Computed values

Q: What does PET-OMat-S (machine-learned potential) give for In₂NiFeCo₂Zr₄ [Amm2, no. 38]?
A: The G_VRH is 52.55 GPa, the Hill Young's modulus E_H is 137.9 GPa, the maximum phonon frequency at Γ (simulation cell) is 218.4 cm-1 and the enthalpy of mixing ΔH_mix from the Cmmm end members Zr₂CoNiIn and Zr₂CoFeIn is 13.07 meV/atom.

Q: What does rSCAN give for a two-dimensional structure of 1T-TiSe₂ [P3̄m1, no. 164] (2 layers)?
A: The WF is 5.5 eV.

Task: estimate the LDA result for a neutral La vacancy in cubic Laves phase Ru₂La (24-atom cell).
Answer: density of states within about 0.4 eV of the Fermi energy 1.527 states/eV per atom

Q: What does PBEsol give for a neutral Si vacancy (site 1 of 3) in Si6GeC5 [P31m] (36-atom cell)?
A: The calculated maximum gap around the Fermi energy is 0.687 eV and the calculated E_gap (HOMO-LUMO) is 0.029 eV.

Q: What does r²SCANh give for hexagonal LaCl₃?
A: The calculated maximum gap around the Fermi energy is 5.522 eV and the calculated E_gap (HOMO-LUMO) is 5.522 eV.
When LaCl3 (P63/m) is measured, the band gap is 7.0 eV.

Task: estimate the LAK result for Cd₄Te₃Se [P4̄3m, no. 215].
Answer: mean atomic volume 36 Å^3/atom

Task: estimate the LDA result for B substituting for Si (site 2 of 13) in GeSi13 [P1] (1 in 26).
Answer: calculated maximum gap around the Fermi energy 0.350 eV and calculated E_gap (HOMO-LUMO) 0.000 eV

Task: estimate the PBE result for the (112̄0) facet of delta-WN [P6̄m2, no. 187] (7.2 Å film).
Answer: average nearest-neighbor distance 2.139 Å, slab thickness between the outermost nuclei 5.595 Å and minimum interatomic distance 2.100 Å

Q: What does SCAN give for W₂Nb₃Ta₃ [Pmmm, no. 47]?
A: The density of states within about 0.4 eV of the Fermi energy is 1.075 states/eV per atom.

Task: estimate the rSCAN result for a Bi atom occupying a Ge lattice site in GeSi₇ [R3, no. 146] (1 in 4) (remark: doubtful: it includes the strain energy of another functional's geometry).
Answer: substitutional energy 1.3 eV

Task: estimate the optB88-vdW result for a sheet of HfZrS4 [C2/m] (2 layers).
Answer: valence band maximum below the vacuum level 6.7 eV

Q: What does Stillinger-Weber (force field) give for the (1 0 0) facet of Zn₃SSe₂ [Cmc2₁, no. 36] (17.6 Å film)?
A: The specific surface energy is 1.0 J m-2.

Task: estimate the PBEsol result for the (112̄0) facet of Hg₂SSe [P3m1, no. 156] (8.5 Å film).
Answer: conduction band minimum below the vacuum level 4.7 eV

Q: What does PET-OMAD-S (machine-learned potential) give for Al₂InYSc₂N₆ [P1, no. 1]?
A: The ΔE_f is -1.4 eV/atom.

Q: What does PBEsol give for the (1 0 0) facet of TiZrSi₂ [P2₁/m, no. 11] (15.4 Å film)?
A: The specific surface energy is 2.0 J m-2.

Q: What does PET-OMAD-S (machine-learned potential) give for the (0 1 0) facet of MoNb [Cmmm, no. 65] (6.9 Å film)?
A: The specific surface energy is 2.6 J m-2.